{"compound": "ordered KCuCl1.5Br1.5", "space_group": "Cm", "method": "DFT (LDA)", "mean density of states in a window of roughly ±0.2 eV centred on EF [states/eV per atom]": 0.535}
{"compound": "selenium", "space_group": "P3121", "system": "ε_biax = +4.5% in the (0001) plane, all other strains zero", "lab value": "unstrained Se (grey (trigonal), P3121): band gap 1.8 eV", "method": "SCAN", "computed electronic band gap [eV]": 0.9}
{"compound": "Mg2InVO6 (magnesium indium vanadium oxide)", "space_group": "Cc", "system": "ε_biax = +3% in the (001) plane, all other strains zero", "method": "DFT (PBE)", "computed electronic band gap [eV]": 2.0}
{"compound": "intermetallic ScAuGa", "space_group": "P63mc", "system": "-0.8% isotropic strain within the (0001) plane", "method": "AM05", "mean density of states in a window of roughly ±0.2 eV centred on EF [states/eV per atom]": 0.674}
{"compound": "SrGeCl4", "space_group": "P4/nmm", "method": "GLLB-SC", "direction-averaged hole mass mh (harmonic mean) [m_0]": 2.020}
{"compound": "ZnCr2O4", "space_group": "I41/amd", "system": "+2.25% biaxial strain in the (001) plane", "method": "LDA+U", "magnetic moment [μ_B/atom]": 0.0}
{"compound": "ordered MoGe0.5Si1.5", "space_group": "Amm2", "system": "+0.8% [100] uniaxial strain", "method": "SevenNet-0 (machine-learned potential)", "energy relative to the unstrained structure [meV/atom]": 0.344, "uniaxial tensile stress (negative in compression) [GPa]": 0.973}
{"compound": "HfPtS4 (hafnium platinum sulfide)", "space_group": "P2/m", "method": "GLLB-SC", "computed lowest direct bandgap [eV]": 1.426}
{"compound": "sphalerite-type cadmium telluride", "system": "cell parameters taken from HgTe", "lab value": "unstrained CdTe (cubic, F-43m): band gap 1.45 eV", "method": "hybrid DFT (HSE06)", "computed lowest direct bandgap [eV]": 1.536}
{"compound": "Y2Zn17", "space_group": "R-3m", "system": "+1.2% uniaxial strain along [0001]", "method": "DFT (PBEsol)", "computed electronic band gap [eV]": 0.0}
{"compound": "Sr2SnTiO6", "space_group": "Pmm2", "method": "DFT (PBE)", "formation enthalpy [eV/atom]": -2.7}
{"compound": "ordered Sc0.75Al0.25N", "space_group": "C2/m", "method": "DFT (PBE)", "lowest q = 0 optical phonon frequency ν_opt (minus sign if imaginary) [cm^-1]": 182.2}
{"compound": "ordered Mg0.25Zn0.75O", "space_group": "Amm2", "system": "-3.6% isotropic strain within the (010) plane", "method": "PET-MAD-S 1.6 (machine-learned potential)", "volume per atom [Å3/atom]": 12}
{"compound": "intermetallic WMo2", "space_group": "Fmmm", "system": "-0.75% isotropic strain within the (001) plane", "method": "DFT (PBE)", "computed electronic band gap [eV]": 0.0}
{"compound": "InGa2N3", "space_group": "P3m1", "system": "+2% biaxial strain in the (0001) plane", "method": "DFT (PBEsol)", "direction-averaged hole mass mh (harmonic mean) [m_0]": 0.285, "energy relative to the unstrained structure [meV/atom]": 9.878, "mean biaxial stress (tension positive) [GPa]": 6.147}
{"compound": "TaVO5", "space_group": "Pm", "method": "PBE+U", "remark": "doubtful", "me* [m_0]": 1.25}
{"compound": "NaCl-type yttrium monophosphide", "lab value": "volume 22.69 Å³/atom (diffraction)", "method": "vdW-DF2", "volume per atom [Å3/atom]": 24}
{"compound": "CaZnO2", "space_group": "P-4m2", "system": "+0.75% biaxial strain in the (001) plane", "method": "MACE-MPA-0+D3(BJ) (machine-learned potential)", "remark": "without LO-TO splitting", "maximum zone-center phonon frequency (no LO-TO splitting) [cm^-1]": 475}
{"compound": "AgAlPt3O8", "space_group": "R3m", "system": "+2% biaxial strain in the (0001) plane", "method": "DFT (PBEsol)", "remark": "doubtful", "direction-averaged hole mass mh (harmonic mean) [m_0]": 4.707}
{"compound": "W2MoReS8 (tungsten molybdenum rhenium sulfide)", "space_group": "Pm", "method": "DFT (LDA)", "mean density of states in a window of roughly ±0.4 eV centred on EF [states/eV per atom]": 0.326}
{"compound": "Ba2ScNbO6 (barium scandium niobium oxide)", "space_group": "P4/mmm", "system": "+2% [110] uniaxial strain", "method": "revTPSS", "remark": "doubtful", "direction-averaged hole mass mh (harmonic mean) [m_0]": 1.590}
{"compound": "cesium silver indium chloride double perovskite", "space_group": "Fm-3m", "system": "+2% [111] uniaxial strain, lateral dimensions fixed", "method": "DFT (PBEsol)", "lowest q = 0 optical phonon frequency ν_opt (minus sign if imaginary) [cm^-1]": 32.81}
{"compound": "η-AuSn4", "space_group": "Ccce", "method": "PBEsol+D3", "mean density of states in a window of roughly ±0.2 eV centred on EF [states/eV per atom]": 0.441}
{"compound": "ordered KBr0.5I0.5", "space_group": "P4/mmm", "method": "DFT (PBE)", "remark": "without LO-TO splitting", "maximum zone-center phonon frequency (no LO-TO splitting) [cm^-1]": 132}